Simulation summary

formula  symmetry  system  experiment  functional  remark  result
Sr₂AgZn  P4/mmm  -  -  LDA  -  density of states within about 0.2 eV of the Fermi level 0.747 states/eV per atom; mean Fermi velocity 5.265 10⁵ m/s
NbGa  I4₁/amd  (110) surface plane, thickness t = 7.7 Å  -  HSE06  -  density of states within about 0.2 eV of the Fermi level 0.382 states/eV per atom
ThAu₂In  Fm3̄m  (110) surface plane, thickness t = 12.5 Å  -  HSE06  -  density of states within about 0.2 eV of the Fermi level 0.439 states/eV per atom
TiMo₂  -  slab model of the (110) surface, ≈11 Å thick, Ti → Nb substitution at the outermost Ti sites  -  HSE06  doubtful  density of states within about 0.2 eV of the Fermi level 0.589 states/eV per atom
Cu₇Al₃  C2/m  -  -  HSE06  -  density of states within about 0.2 eV of the Fermi level 0.213 states/eV per atom
Hf₆CuZn₅  Immm  (001) surface plane, thickness t = 20.7 Å  -  r2SCAN+SOC  -  density of states within about 0.2 eV of the Fermi level 0.699 states/eV per atom
Heusler TiCo₂Sn  Fm3̄m  -  ordered moment = 1.03 μB (for Co, Moment per Co)  PBEsol  -  density of states within about 0.2 eV of the Fermi level 0.427 states/eV per atom; mean Fermi velocity 2.666 10⁵ m/s; spin polarisation near the Fermi level 27.94 %; largest spin moment on one atom 1.011 μB
Ta₅Fe  P4/mmm  (101) surface plane, thickness t = 9.1 Å  -  r2SCAN+rVV10  -  density of states within about 0.2 eV of the Fermi level 0.800 states/eV per atom; spin polarisation near the Fermi level -7.80 %; largest spin moment on one atom 1.878 μB